Simulation summary

According to GGA-PBEsol, Cl3 Cs3 Mo1 O3 (R3) (remark: doubtful) has a hole conductivity effective mass (directional harmonic mean) of 3.342 m₀.
According to GGA-PBEsol, wurtzite CdTe (sheared by +1.2% between the [11-20] and [1-100] axes) has a hole conductivity effective mass (directional harmonic mean) of 0.172 m₀, a strain-induced change in total energy of 0.208 meV per atom and a shearing stress (τ) of 0.163 GPa. As measured, unstrained CdTe (F-43m) has a hole mass of 0.72 mₑ (of the heavy hole).
According to GGA-PBEsol, As1 Na3 Se3 (R3c) has a hole conductivity effective mass (directional harmonic mean) of 1.072 m₀.
According to r2SCAN+D3(BJ), C1 O1 S1 (R3m) (P = 4.5 GPa) has a hole conductivity effective mass (directional harmonic mean) of 2.443 m₀.